palmierite-type Ba3V2O8 / hybrid DFT (HSE06) / calculated smallest valence-to-conduction band separation at the same k-point: 5.64 eV / ρ: 5.15 g/cc / E_compound − E_competing phases: -124 meV per atom [experimental value: optical gap = 4.0 eV (rhombohedral, fundamental absorption boundary, optical absorption), density = 5.14 g/cm³ (hexagonal, 298 K)]
Ta5S2(001) surface in I4/mmm, tetragonal / optB88-vdW / surface energy: 0.3 J/m2
Ca3SiO in C2/c / hybrid DFT (HSE06) / calculated bandgap energy: 1.1 eV [experimental value: Ca3SiO (Pnma): band gap = 0.87 eV (powder, diffuse reflectance)]
BaLa3Ac2Sb2Te4 in P4/mmm / r2SCAN+rVV10 / ρ: 6.65 g/cc / E_compound − E_competing phases: 38 meV per atom / cohesive energy: 4.94 eV/atom / DOS at the Fermi level: 0.42 per eV per atom
CaYZnSbTe2 in R-3m, rhombohedral / DFT (r2SCAN) / shear modulus: 15 GPa / modulus of elasticity: 37 GPa
K2Li2TiO4 in P21/c / hybrid DFT (HSE06) / calculated bandgap energy: 5.8 eV
V3S4 in C2/m, monoclinic / hybrid DFT (HSE06) / calculated bandgap energy: 0.3 eV
AgGeSiP3 in Cm, neutral Ag vacancy, Ag-rich / DFT (r2SCAN) / defect formation enthalpy ΔHf: 0.4 eV
hexagonal WSi2 in P6222, (10-12) surface / DFT (r2SCAN) / vacuum work function: 4.8 eV [experimental value: WSi2 (I4/mmm): work function = 4.7 eV (300 K)]
Ti5W4Al2B4C5 in P6_3/mmc, hexagonal / DFT-PBEsol / net magnetic moment μ: 0.0 Bohr magnetons per atom
TlAg16Al15Se24S8 in P1, triclinic / r2SCANh / mean atomic volume: 24 Å^3/atom
Pb15NiS32 in P1, triclinic, non-spin-polarized / hybrid DFT (HSE06) / ρ: 6.09 g/cc
Ca3SnO(10-11) surface in P6_3/mmc, hexagonal / DFT (r2SCAN) (remark: may be polar) / surface energy: 0.9 J/m2
Ac3GaO(221) surface in Pm-3m, cubic / DFT (r2SCAN) / surface energy: 0.7 J/m2
PbScIn9Hf(BO3)12(01-11) surface in P3, trigonal / DFT (r2SCAN) / surface energy: 1.5 J/m2
Ti6PdZn in Pmna / r2SCAN+rVV10 / mean atomic volume: 16 Å^3/atom